DFT results

[HSE06@PBE] ZrIn2CaO6 (No. 155), at the lattice parameters of PbIn2ZrO6: theoretical energy gap = 3.89 eV
[LDA (VWN)] ScGe2SbTe5 (No. 156): theoretical energy gap = 0.42 eV
[mBJ] Zn3S2Se (P3m1), -4.5% biaxial strain in the (0001) plane: theoretical energy gap = 2.84 eV
[PBE0@PBE] stishovite (SiO2) (No. 136), +3% strain applied along the [110] axis: theoretical energy gap = 7.95 eV [experiment: unstrained SiO2 (P42/mnm): optical gap 8.75 eV (single crystal, 290 K, optical absorption threshold)]
[GW (G₀W₀@PBE)] BiLi3 (No. 194), +1.6% strain applied along the [11-20] axis: theoretical energy gap = 0.79 eV [experiment: unstrained BiLi3 (Fm-3m): band gap 0.7 eV (thermal gap)]
[WC] hexagonal Na3Sb (No. 194): theoretical energy gap = 0.44 eV [experiment: band gap 1.1 eV (hexagonal, Na3As type, n-type)]
[HSE06] ordered In0.5Al0.5Sb (No. 31): theoretical energy gap = 1.01 eV
[r2SCAN] ordered ZnS0.6Se0.4 (No. 8): theoretical energy gap = 2.26 eV
[LAK] Cd2SrSb2 (No. 164): theoretical energy gap = 0.44 eV
[optB86b-vdW] Mo2BC (I-4m2): theoretical energy gap = 0.00 eV [experiment: Mo2BC (Cmcm): band gap 0 eV (a metal, no gap)]
[LDA+SOC] Y2Zr3Al3 (Amm2): theoretical energy gap = 0.00 eV
[HSE06] ZB InP, -2% strain applied along the [111] axis: theoretical energy gap = 1.23 eV [experiment: unstrained InP (cubic (-43m), F-43m): band gap 1.35 eV]
[PBE] CdHg2 (No. 139): theoretical energy gap = 0.00 eV
[GW (G₀W₀@PBE)] tetragonal ZrO2, biaxially strained by -2.4% in the (001) plane: theoretical energy gap = 5.81 eV [experiment: unstrained ZrO2 (tetragonal, P42/nmc): band gap 5.8 eV]
[B3LYP] MoWS2Se2 (No. 187), +0.5% strain applied along the [1-100] axis: theoretical energy gap = 1.34 eV [experiment: MoWS2Se2 (alloy, P63/mmc): optical gap 1.74 eV (nanostructure, UV-Vis absorbance)]
[PBEsol] BaB2ZrO6 (R-3): theoretical energy gap = 4.32 eV
[PBE] Sn3Se2Te (I4/mmm), +1% biaxial strain in the (100) plane: theoretical energy gap = 0.00 eV
[PBE0@PBE] Hg2ZnTe3 (C2), +0.5% uniaxial strain along [001]: theoretical energy gap = 1.43 eV
[PBEsol] Zn3Cd2MgO6 (No. 8), pressure: 5 GPa: theoretical energy gap = 0.49 eV
[PBEsol] AlIn2N3 (No. 119): theoretical energy gap = 0.48 eV
[HSE06@PBE] MgSn3O4 (Pm): theoretical energy gap = 1.55 eV
[PBE0] BaSc2TiO6 (R32), at 10 GPa: theoretical energy gap = 4.01 eV
[MS2] AlInPAs (No. 156): theoretical energy gap = 1.26 eV
[WC] ordered Mg0.25Zn0.75O (No. 156), +1.6% [1-100] uniaxial strain, lateral dimensions fixed: theoretical energy gap = 1.30 eV [experiment: Mg0.25Zn0.75O (alloy, P63mc): band gap 3.83 eV (film, optical absorption)]
[LDA] α-GeS: theoretical energy gap = 1.01 eV [experiment: band gap 1.77 eV (298 K)]
[LAK] ordered Sc0.8In0.2N (No. 166): theoretical energy gap = 1.07 eV
[PBEsol] zinc-blende CdTe, +1% strain applied along the [111] axis: theoretical energy gap = 0.61 eV [experiment: unstrained CdTe (F-43m): band gap 1.45 eV (bulk)]
[LDA] W3Nb2C2N3 (No. 6), biaxially strained by +3% in the (010) plane: theoretical energy gap = 0.00 eV
[HSE06@PBE] Pb2ZrSnO6 (R3m): theoretical energy gap = 4.40 eV
[HSE06@PBE] HfSiO4 (No. 3): theoretical energy gap = 6.33 eV [experiment: HfSiO4 (amorphous): band gap 6.0 eV]
[HSE06@PBE] W2TeO9 (No. 65), +1.5% [100]/[001] shear strain: theoretical energy gap = 2.24 eV
[HSE06@PBE] 8H-SiC: theoretical energy gap = 2.68 eV [experiment: band gap 2.86 eV (8H, indirect, exciton gap)]